Computed values

## Ca2Ni6P5 [I4/mmm], at 2 GPa
r²SCAN results
computed band gap: 0.00 eV

## Ce2HfO6 [P-3m1]
CHGNet 0.3.0+D3(BJ) (machine-learned potential) results
volume: 12.5 Å³/atom

## Ag3ClBr2 [P-3m1]
RPBE results
elastic constant C33: 34.40 GPa
elastic constant C44: 7.33 GPa

## ZnGeN2 [P3m1], on the lattice of ZnSiN2
PET-OMat-S (machine-learned potential) results
remark: without LO-TO splitting
top optical phonon: 823 cm-1
experiment: unstrained ZnGeN2 (Pna21): highest zone-centre phonon 785.9 cm⁻¹ (single crystal, polarized micro-Raman)

## SbSBr [Pnma], +0.75% biaxial strain in the (001) plane
PBE+D3(BJ) results
longest distance from Sb to its first shell of neighbours: 2.940 Å
strain normal to the (001) plane: -0.749 %

## BaSrTi2O6 [Fm-3m], -4.5% biaxial strain in the (001) plane
HSE results
computed smallest direct gap: 3.130 eV
experiment: BaSrTi2O6 (alloy, Pm-3m): smallest direct gap 3.96 eV (film, optical transmittance)

## Sb2PI [P3m1], at 1.5 GPa
PBE+D3(BJ) results
computed band gap: 0.00 eV

## pyrochlore La2Zr2O7, +0.5% uniaxial strain along [111]
GGA-PBEsol results
volume: 14.1 Å³/atom
experiment: unstrained La2Zr2O7 (Fd-3m): volume 14.26 Å³/atom (diffraction)

## α-NiS, +3.6% biaxial strain in the (0001) plane
MACE-MPA-0 (machine-learned potential) results
remark: without LO-TO splitting
top optical phonon: 253 cm-1
experiment: unstrained NiS (R3m): highest zone-centre phonon 370 cm⁻¹ (Raman)

## HfZrTi2N4 [Pmmm]
GGA-PBEsol results
remark: without LO-TO splitting
top optical phonon: 625 cm-1

## ScTaN2 [P63/mmc], +3% shear strain between [0001] and [1-100]
GGA-PBE results
density of states within about 0.2 eV of the Fermi level: 0.018 states/eV per atom

## BaSnO2S [P4/mmm]
SevenNet-0 (machine-learned potential) results
lowest optical phonon at the zone centre (negative if imaginary): -109.3 cm⁻¹

## layered LiCoO2 [R-3m], +4.5% uniaxial strain along [0001]
GGA-PBEsol results
remark: doubtful
mean electronic relative permittivity: 8.589
long-wavelength refractive index (mean over directions): 2.931

## NbCrN2 [P4/mmm], +3% uniaxial strain along [100]
GGA-PBEsol results
volume: 9.8 Å³/atom

## In5GaP6 [P3m1], +0.75% uniaxial strain along [0001]
GGA-PBEsol results
lattice constant a: 4.099 Å
lattice constant c: 20.29 Å
density: 4.666 g/cm³
mean distance to the nearest neighbour: 2.497 Å
shortest distance from Ga to its first shell of neighbours: 2.362 Å
longest distance from Ga to its first shell of neighbours: 2.469 Å

## LiLaIn6 [P4/mmm], +1% uniaxial strain along [110]
DFT-LDA results
density of states within about 0.2 eV of the Fermi level: 0.499 states/eV per atom

## MgZn2O3 [P3m1], -1.2% biaxial strain in the (0001) plane
GGA-PBEsol results
mean electron mass: 0.22 m_e

## In4Se3S [P3m1], +2% biaxial strain in the (0001) plane, other dimensions held
PBE0@PBE results
computed band gap: 1.34 eV

## In4Te2SeS, freestanding sheet
PBE0@PBE results
computed smallest direct gap: 2.343 eV

## Rb2VOF5 [Cmcm]
PBE+U results
lattice constant a: 8.820 Å
lattice constant b: 8.925 Å
lattice constant c: 8.596 Å

## Mn3Co2IrGe6 [Cmmm]
GGA-PBEsol results
density of states within about 0.4 eV of the Fermi level: 0.638 states/eV per atom
spin polarisation near the Fermi level: 3.49 %
largest spin moment on one atom: 1.917 μB

## GeO2 [Cc], -0.75% biaxial strain in the (001) plane
DFT-LDA results
remark: doubtful
hole mass (harmonic mean over directions): 4.205 m_e

## Ta2WMo2 [Fmmm]
GGA-PBE results
density of states within about 0.2 eV of the Fermi level: 0.538 states/eV per atom

## WC [P63mc], +2% biaxial strain in the (0001) plane, other dimensions held
AM05 results
density of states within about 0.2 eV of the Fermi level: 0.477 states/eV per atom

## HfZrO4 [Pc]
GGA-PBE results
volume: 11.8 Å³/atom

## VNi2Pb [Fm-3m]
revPBE results
net moment: 0.45 μB/atom

## Pt2NiCuAl5 [P3m1], at 1.5 GPa
RPBE results
volume: 16.9 Å³/atom

## TiAs [P63/mmc], +2% biaxial strain in the (0001) plane
GGA-PBE results
lattice constant a: 3.724 Å
lattice constant c: 11.88 Å
density: 5.714 g/cm³
mean distance to the nearest neighbour: 2.587 Å
shortest distance from As to its first shell of neighbours: 2.560 Å
longest distance from As to its first shell of neighbours: 2.669 Å
experiment: unstrained TiAs (B_i, P63/mmc): a = 3.64, c = 12.05 Å

## NaNbO3 [R3m], +3.6% biaxial strain in the (11-20) plane
GGA-PBE results
volume: 13.4 Å³/atom
experiment: unstrained NaNbO3 (Pbcm): volume 11.88 Å³/atom (diffraction)

## Cd3PbS4 [Pm-3m]
MS2 results
density of states within about 0.2 eV of the Fermi level: 0.117 states/eV per atom

## ordered Co2Ge0.5Si0.5 [Pmn21]
LAK results
computed band gap: 0.00 eV

## Li3CaMnN3 [R-3]
PET-OMat-S (machine-learned potential) results
volume: 10.9 Å³/atom